crystal & symmetry & case & lab value & method & remark & result \\
\hline
perovskite KMgF₃ & - & - & - & DFT-r2SCAN & - & theoretical VBM–CBM gap 8.26 eV \\
NbC & P6̄m2 & lattice fixed to that of WC & - & DFT-PBE & - & DOS near EF (about ±0.2 eV) 0.698 states/eV per atom; average band velocity magnitude at EF 4.206 10⁵ m/s; direction-averaged ωp 5.913 eV; intraband plasma energy for polarisation parallel to the basal plane 5.911 eV; Drude plasma energy ħω_p along the c axis 5.917 eV; ρ0λ averaged over transport directions 6.690 10⁻¹⁶ Ω m² \\
GaAlP2 & P-4m2 & +3.6% biaxial strain in the (110) plane & - & PBEsol on HSE06 bands + SOC & doubtful & mobility of electrons along the normal to the strained plane at T = 300 K 152.6 cm²/(V s) \\
β-LuBO₃ & - & - & - & PET-MAD-S 1.6 (machine-learned potential) & - & average κL at 300 K 6.890 W/mK; lattice thermal conductivity perpendicular to the c axis at 300 K 6.822 W/mK; lattice thermal conductivity κL along c at 300 K 7.024 W/mK; average κL at 300 K (isotopically pure) 6.945 W/mK \\
MgZnO2 & R-3m & -0.75% biaxial strain in the (11-20) plane & - & DFT-PBEsol & without LO-TO splitting & highest phonon wavenumber at q = 0 (without LO–TO splitting) 542 cm^-1 \\
CdHg3S4 & P-43m & - & - & PET-OMAD-S (machine-learned potential) & - & formation energy -0.30 eV per atom \\
NiCuAl₂ & P4/mmm & - & - & DFT-PBEsol & without LO-TO splitting & highest phonon wavenumber at q = 0 (without LO–TO splitting) 349 cm^-1 \\
RuRhAgAl & F4̄3m & - & - & DFT-r2SCAN & - & DOS near EF (about ±0.2 eV) 1.099 states/eV per atom; average band velocity magnitude at EF 3.103 10⁵ m/s \\
B3 BeTe & - & - & - & PET-OMAD-S (machine-learned potential) & - & isotropic aggregate VP 4.620 km s⁻¹; transverse acoustic velocity vT in polycrystalline form 2.735 km s⁻¹; Debye temperature from elastic constants 321.3 K \\
rock salt TaC & - & - & plasma energy 7.9 eV (fit to optical phase data) & DFT-PBEsol & - & DOS near EF (about ±0.2 eV) 0.313 states/eV per atom; average band velocity magnitude at EF 9.604 10⁵ m/s; direction-averaged ωp 8.287 eV; ρ0λ averaged over transport directions 6.963 10⁻¹⁶ Ω m² \\
L1₁-ordered PtCu & - & pressurized to 15 GPa & - & DFT-r2SCAN & - & mean atomic volume 12.8 A^3/atom \\
TiTaW₂ & P4mm & - & - & DFT-PBEsol & - & formation energy -0.02 eV per atom \\
AlGa3P4 & P-43m & - & - & PET-OMAD-S (machine-learned potential) & - & VRH shear modulus G 44.36 GPa; E_VRH 112.2 GPa; Γ-point frequency of the computational cell's topmost phonon branch 420.2 cm^-1; excess enthalpy over a mechanical mixture of F4̄3m GaP and F4̄3m AlP 2.855 meV atom⁻¹; Poisson's ratio (Hill) 0.265; Vickers hardness predicted by an empirical model 6.699 GPa \\
TiAgNiAl & P4mm & - & - & DFT-PBEsol & without LO-TO splitting & highest phonon wavenumber at q = 0 (without LO–TO splitting) 296 cm^-1 \\
Al & Fm-3m & +1.5% biaxial strain in the (001) plane & unstrained Al (Fm-3m): plasma energy 12.5 eV (298 K, intraband Drude strength, optical), plasma energy 14.98 eV, product of resistivity and mean free path 7.6 10⁻¹⁶ Ω m² (single crystal, by Fuchs' model, residual resistivity against thickness) & DFT-PBEsol & - & DOS near EF (about ±0.2 eV) 0.393 states/eV per atom; average band velocity magnitude at EF 14.93 10⁵ m/s; direction-averaged ωp 12.45 eV; intraband plasma energy for polarisation parallel to the basal plane 12.54 eV; Drude plasma energy ħω_p along the c axis 12.28 eV; ρ0λ averaged over transport directions 5.059 10⁻¹⁶ Ω m² \\
CaCuP & P6₃/mmc & - & a = 4.06, c = 7.811 Å (powder XRD) & DFT-PBEsol & - & lattice parameter along the a axis 3.980 Å; c-axis lattice parameter 7.802 Å; crystal density 4.176 g/cc; mean distance to the closest neighbouring atom 2.537 Å \\